We ran PBEsol on Sc<sub>2</sub>Ni<sub>6</sub>B in Fm-3m and found that its mean atomic volume is 11.6 A^3/atom.
We ran r²SCAN on La<sub>2</sub>Y<sub>6</sub>AgAu<sub>3</sub> in I4mm and found that its mean atomic volume is 27.5 A^3/atom.
When CsLi<sub>3</sub>TaNb<sub>3</sub>S<sub>12</sub> in R-3 is calculated with PBEsol, the mean atomic volume is 19.4 A^3/atom.
When Cd3Se2Te in Imm2 is calculated with PBEsol, the mean atomic volume is 30.0 A^3/atom.
When Ta<sub>2</sub>P in I4/mcm is calculated with r²SCAN, the mean atomic volume is 15.5 A^3/atom.
We ran PET-OMAD-S (machine-learned potential) on TiRh2Ge in I4/mmm and found that its mean atomic volume is 13.8 A^3/atom.
When YTl3 (Pm-3m) is measured, the volume is 25.63 Å³/atom (diffraction). We ran r²SCAN on AuCu3-type YTl<sub>3</sub> in Pm-3m and found that its mean atomic volume is 26.5 A^3/atom.
We ran SevenNet-0+D3(BJ) (machine-learned potential) on InAl<sub>2</sub>B<sub>2</sub>As<sub>5</sub> in Cm and found that its mean atomic volume is 19.3 A^3/atom.
When VFe<sub>5</sub>S<sub>8</sub> in Pm is calculated with PBEsol, the mean atomic volume is 14.7 A^3/atom.
As measured, VB (Cmcm) has a volume of 9.43 Å³/atom (diffraction). When VB in I4<sub>1</sub>/amd is calculated with HSE06, the mean atomic volume is 8.8 A^3/atom.
We ran PET-OMat-S (machine-learned potential) on ZnSb<sub>2</sub> in P2<sub>1</sub>/c and found that its mean atomic volume is 32.3 A^3/atom.
We ran rev-vdW-DF2 on Ga<sub>6</sub>AlInSe<sub>4</sub>S<sub>4</sub> in Cm and found that its mean atomic volume is 24.0 A^3/atom.
We ran HSE06 on Mg4ZnSSe4 in P1 and found that its mean atomic volume is 24.8 A^3/atom.
We ran r²SCAN on BaCu<sub>2</sub>Al in C2/m and found that its mean atomic volume is 22.9 A^3/atom.
We ran r²SCAN on TiNb<sub>3</sub>Co<sub>4</sub>Cu<sub>2</sub> in Amm2 and found that its mean atomic volume is 13.6 A^3/atom.
When Zr3Pt2Se10 in C2/m is calculated with PET-MAD-S 1.6+D3(BJ) (machine-learned potential), the mean atomic volume is 24.0 A^3/atom.
Measurements on MgHN (P6/m) find a volume of 11.87 Å³/atom (300 K, diffraction). When MgHN in Ama2 is calculated with PBEsol, the mean atomic volume is 9.5 A^3/atom.
When VMo<sub>3</sub> in Immm is calculated with PET-MAD-S 1.6 (machine-learned potential), the mean atomic volume is 15.1 A^3/atom.
When SrMg<sub>2</sub>InGe in I4mm is calculated with PBEsol, the mean atomic volume is 25.0 A^3/atom.
When Ag10AlCd in C2/m is calculated with MACE-MPA-0 (machine-learned potential), the mean atomic volume is 18.0 A^3/atom.
When V3Ni in Pm-3n is calculated with PET-OMat-S (machine-learned potential), the mean atomic volume is 12.7 A^3/atom.
When Al<sub>3</sub>InNPAs<sub>2</sub> in Pmm2 is calculated with r²SCAN, the mean atomic volume is 19.9 A^3/atom.
When LaPdGa<sub>2</sub>Al<sub>4</sub> in P4/mmm is calculated with rMS-RPBEl, the mean atomic volume is 19.1 A^3/atom.
When MnFe<sub>2</sub>Co<sub>2</sub> in P-1 is calculated with MACE-MPA-0 (machine-learned potential), the mean atomic volume is 11.5 A^3/atom.